Simulation summary

According to DFT (r2SCAN), hexagonal Rb₂NaP in P6₃/mmc, No. 194 (remark: without LO-TO splitting) has a highest Γ-point phonon frequency of 179 cm^-1.

According to DFT (r2SCAN), CrP in I41md (remark: without LO-TO splitting) has a highest Γ-point phonon frequency of 454 cm^-1.

According to r²SCAN+rVV10, β-plumbous oxide (+0.5% biaxial strain in the (100) plane) (remark: without LO-TO splitting) has a highest Γ-point phonon frequency of 444 cm^-1.

According to DFT (r2SCAN), tetragonal SrAgO₂ in P4/mmm, No. 123 (+0.8% uniaxial strain along [001]) (remark: without LO-TO splitting) has a highest Γ-point phonon frequency of 563 cm^-1.

At the PET-OMat-S (machine-learned potential) level, tetragonal V₈Rh in I4/mmm, No. 139 (remark: without LO-TO splitting) shows a highest Γ-point phonon frequency of 314 cm^-1.

According to DFT (r2SCAN), monoclinic Rb₂InLuS₄ in P2/m, No. 10 (remark: without LO-TO splitting) has a highest Γ-point phonon frequency of 290 cm^-1.

At the DFT (r2SCAN) level, tetragonal LuMgNO in P4/mmm, No. 123 (+2% biaxial strain in the (110) plane) (remark: without LO-TO splitting) shows a highest Γ-point phonon frequency of 502 cm^-1.

At the DFT (PBEsol) level, tetragonal Mg₃Hg₃S₄Se₂ in P4mm, No. 99 (remark: without LO-TO splitting) shows a highest Γ-point phonon frequency of 258 cm^-1.

At the HISS+SOC level, chalcopyrite CuGaTe2 in I-42d (+3% uniaxial strain along [100], other dimensions held) (remark: without LO-TO splitting) shows a highest Γ-point phonon frequency of 209 cm^-1.

According to DFT (PBEsol), cubic Mg₃GaC in Pm3̄m, No. 221 (remark: without LO-TO splitting) has a highest Γ-point phonon frequency of 563 cm^-1.

At the DFT (PBEsol) level, monoclinic MgAuZn in Pm, No. 6 (remark: without LO-TO splitting) shows a highest Γ-point phonon frequency of 283 cm^-1.

At the PET-OMat-S (machine-learned potential) level, tetragonal Zr₄W in I4/m, No. 87 (on the lattice of Ti4W) (remark: without LO-TO splitting) shows a highest Γ-point phonon frequency of 239 cm^-1.

According to r²SCAN+D3(BJ)-ATM, BaAl2O4 in P6322 (remark: without LO-TO splitting) has a highest Γ-point phonon frequency of 977 cm^-1.

At the DFT (r2SCAN) level, trigonal In₅AlAs₂Sb₄ in P3m1, No. 156 (+2% biaxial strain in the (0001) plane, other dimensions held) (remark: without LO-TO splitting) shows a highest Γ-point phonon frequency of 335 cm^-1.

At the DFT (PBEsol) level, Ca2SiO4 in Fddd (remark: without LO-TO splitting) shows a highest Γ-point phonon frequency of 909 cm^-1.

At the PET-MAD-S 1.6 (machine-learned potential) level, Al5AsSb4 in Imm2 (remark: without LO-TO splitting) shows a highest Γ-point phonon frequency of 339 cm^-1.

At the r²SCAN+rVV10 level, CrGa2S4 in P-3m1 (remark: without LO-TO splitting) shows a highest Γ-point phonon frequency of 379 cm^-1.

At the hybrid DFT (HSE06) level, monoclinic strontium metavanadate (SrV₂O₆) in C2/m, No. 12 (remark: without LO-TO splitting) shows a highest Γ-point phonon frequency of 1048 cm^-1.

At the PET-OMat-S (machine-learned potential) level, cubic V₃W₅ in Im3̄m, No. 229 (+1.5% biaxial strain in the (110) plane, other dimensions held) (remark: without LO-TO splitting) shows a highest Γ-point phonon frequency of 278 cm^-1.

At the DFT (r2SCAN) level, wurtzite gallium mononitride (-1.2% uniaxial strain along [1-100]) (remark: without LO-TO splitting) shows a highest Γ-point phonon frequency of 698 cm^-1. Experimentally, unstrained GaN (P63mc) has a highest zone-centre phonon of 692 cm⁻¹ (300 K, inelastic x-ray scattering).

At the DFT (PBEsol) level, orthorhombic Ge₂N₂O in Cmc2₁, No. 36 (-2% uniaxial strain along [010]) (remark: without LO-TO splitting) shows a highest Γ-point phonon frequency of 879 cm^-1.

At the MACE-MPA-0 (machine-learned potential) level, orthorhombic SrCaCdAsSb in Cmc2₁, No. 36 (+2% uniaxial strain along [100]) (remark: without LO-TO splitting) shows a highest Γ-point phonon frequency of 199 cm^-1.

At the PET-OMat-S (machine-learned potential) level, trigonal Pb₂SnS₂Se in P3m1, No. 156 (remark: without LO-TO splitting) shows a highest Γ-point phonon frequency of 215 cm^-1.

At the DFT (r2SCAN) level, trigonal ScGa₄AlSb₆ in P3m1, No. 156 (remark: without LO-TO splitting) shows a highest Γ-point phonon frequency of 321 cm^-1.